Simulation summary

crystal  symmetry  case  experiment  functional  remark  result
B2 RhGa  Pm-3m  -  formation enthalpy = -146.4 kJ/mol, or -0.7587 eV/atom (powder, high-temperature direct synthesis calorimetry)  PET-OMat-S (machine-learned potential)  -  enthalpy of formation -0.66 eV/atom
Y4PdAu2Zn  R-3m  -2% uniaxial strain along [11-20]  -  DFT (r2SCAN)  -  N(E) within ~0.2 eV of E_F 0.531 states/eV per atom; energy difference ΔE with respect to the unstrained lattice 2.447 meV atom⁻¹; uniaxial stress σ (positive in tension) -1.696 GPa
SrCaFeGeO6  I-4m2  -  -  DFT (r2SCAN)  -  net spin moment 0.40 μ_B/atom
N  P63/mmc  under biaxial strain of -2% in the (0001) plane  -  PBEsol+D3  -  average electron effective mass 1.70 m_0
Ti5Co4Ag  P4/mmm  -  -  EAM (force field)  doubtful: it relaxed to a cell whose proportions differ from the given one's by over 8%  elastic stiffness constant C44 79.07 GPa; Voigt-Reuss-Hill Poisson ratio ν_VRH 0.360; polycrystalline longitudinal elastic wave velocity v_l 5.291 km/s; shear sound speed (polycrystalline) 2.473 km/s; elastic Debye temperature θ_D 336.8 K
PtCu6Al  P-6m2  -  -  PET-OMat-S (machine-learned potential)  without LO-TO splitting  highest-frequency Γ mode without LO–TO splitting 257 1/cm
Li3N  P6/mmm  under biaxial strain of +1% in the (0001) plane  unstrained Li3N (P6/mmm): volume = 11.36 Å³/atom (diffraction)  r2SCAN+D4  -  mean atomic volume 11.0 Å^3/atom
CrNi5Cu2  I4/mmm  -  -  DFT (LDA)  -  N(E) within ~0.2 eV of E_F 1.161 states/eV per atom; spin polarization near the Fermi level 30.80 %; maximum local spin moment 1.201 μ_B
PdNi4Cu4In3  P3m1  3 GPa  -  hybrid DFT (HSE06)  -  mean atomic volume 13.5 Å^3/atom
Cd4Te3Se  P-43m  -  -  DFT (PBEsol)  -  average electron effective mass 0.05 m_0
Hf2MoPt  P4/mmm  -  -  hybrid DFT (HSE06)  -  lowest Γ-point phonon frequency excluding acoustic modes (imaginary reported as negative) 71.81 1/cm
WPBi  I4/mmm  -  -  r2SCAN+rVV10  -  enthalpy of formation 0.00 eV/atom
FeCoCl3I  P1  -  -  optB88-vdW  -  net spin moment 1.17 μ_B/atom
CoCu  Pm-3m  10 GPa  -  PET-OMat-S (machine-learned potential)  -  H − H(P-3m1) 213.3 meV atom⁻¹
NbWGe  P4/nmm  in the ZrWGe lattice  -  vdW-DF2  -  N(E) within ~0.2 eV of E_F 0.723 states/eV per atom
Sr2LuFeO6  Fm-3m  +2% (001) biaxial strain, out-of-plane dimension fixed  -  DFT (r2SCAN)  not the ground state  net spin moment 0.30 μ_B/atom